DFT results

NiPtP₄ [Pna2₁, No. 33] | HSE06 | calculated band gap: 0.81 eV
CdZn₂F₆ [Pbcn, No. 60] | r²SCAN | calculated band gap: 4.00 eV
Ta₂NbN₃ [P6̄2m, No. 189] | HSE06 | calculated band gap: 0.00 eV
Zn₂SiSe₄ [I4̄, No. 82] | r2SCAN+rVV10 | calculated band gap: 2.29 eV
Cs₈(N₃)₇(OH) [Pmm2, No. 25] | HSE06 | calculated band gap: 4.85 eV
Ti₅N₄ [C2/c, No. 15] | r²SCAN | calculated band gap: 0.00 eV
rhombohedral GeSe [R3m] | G0W0 with spin-orbit coupling | calculated band gap: 0.59 eV [expt.: GeSe (orthorhombic distorted rocksalt, Pnma): band gap 1.1 eV]
CsTa68S8 [P4/mmm] | PBEsol | calculated band gap: 0.00 eV
CaSnTe2 [P-3m1] | HSE06+D3 | calculated band gap: 1.37 eV
HoNbO₄ (holmium niobate) [C2/c, No. 15] | GW (G0W0@r2SCAN) (remark: 4f levels left out) | calculated band gap: 5.77 eV [expt.: band gap 4.93 eV (monoclinic fergusonite, powder, UV-vis diffuse reflectance)]
CuCrO4 [P-1] | r2SCAN+U+rVV10 | calculated band gap: 1.82 eV
Os₄ZnAl₆Si [P2₁, No. 4] | an optimally tuned hybrid with spin-orbit coupling | calculated band gap: 0.83 eV
CaTi(BO₃)₂ [R3̄, No. 148] | HSE06 | calculated band gap: 4.91 eV
TlCuMg₁₇Cd₅S₂₄ [P1, No. 1] | r2SCANh | calculated band gap: 1.71 eV
Na₁₂(CN₂)₅ [C2/m, No. 12] | HSE06 | calculated band gap: 0.85 eV
In2GaAlP4 [P-42c] | DD-RSH-CAM with spin-orbit coupling | calculated band gap: 2.30 eV [expt.: Al0.25Ga0.25In0.5P (alloy, F-43m): band gap 2.25 eV (disordered alloy, at direct-indirect crossover composition)]